Crystal	Space group	Case	Functional	Remark	Result	experiment
CaPdRuSi2	F222	-	PBEsol	-	volume 17 Å³/atom	-
CdInSbTe	R3m	-	r²SCANh	-	theoretical band gap 0.9 eV	-
As4Se5	No. 11	P = 6 GPa	HSE06+D3(BJ)	-	volume 22 Å³/atom	-
SrCa2Sb2	P-3m1	-	PBEsol	-	mean electron effective mass 0.54 m_e	-
LaInO3	No. 194	uniaxial strain ∥ [11-20]: -2%	r²SCAN	-	volume 16 Å³/atom	unstrained LaInO3 (Pnma): volume 13.97 Å³/atom (295 K, diffraction)
Cs2NaInCl4	No. 10	-	r²SCAN	-	formation energy -1.8 eV/atom	-
InGa4BSb6	No. 156	-	r²SCAN	-	density 5.598 g/cm³; mean distance to the nearest neighbour 2.580 Å; lattice constant a 4.289 Å; lattice constant c 21.14 Å; mean distance from the Sb site to its first shell of neighbours 2.634 Å	-
In4GaSb5	Imm2	-	r²SCAN	doubtful: the gap is so narrow that the bands may be crossed or inverted	theoretical smallest direct gap 0.021 eV	Ga0.2In0.8Sb (alloy, F-43m): band gap 0.23 eV (polycrystal, 300 K, electrical and optical)
LiMgH3	No. 161	-	LDA	-	mean electronic relative permittivity 4.153; long-wavelength refractive index (mean over directions) 2.038; birefringence (extraordinary less ordinary index) 0.016	-
In6NP2As3	No. 156	+2% equibiaxial strain in (0001), other strain components zero	PBEsol	without LO-TO splitting	highest zone-center phonon frequency 477 cm-1	-
CSe	Pnma	at 0.5 GPa	DD-r²SCANH	-	theoretical smallest direct gap 4.218 eV	-
B3P2Sb	No. 44	P = 4 GPa	AM05	-	volume 13 Å³/atom	-
TiW2TaSi4	No. 25	-	r²SCAN	-	theoretical band gap 0.0 eV	-
HfZr3Ta2N6	No. 5	-	PBEsol	-	volume 11 Å³/atom	-
In2GaP3	I-4m2	-1.5% biaxial strain in the (001) plane	HSE06	-	theoretical smallest direct gap 1.685 eV	-
BaSrAg2S2Se	No. 8	-	r²SCAN	-	static dielectric constant 12	-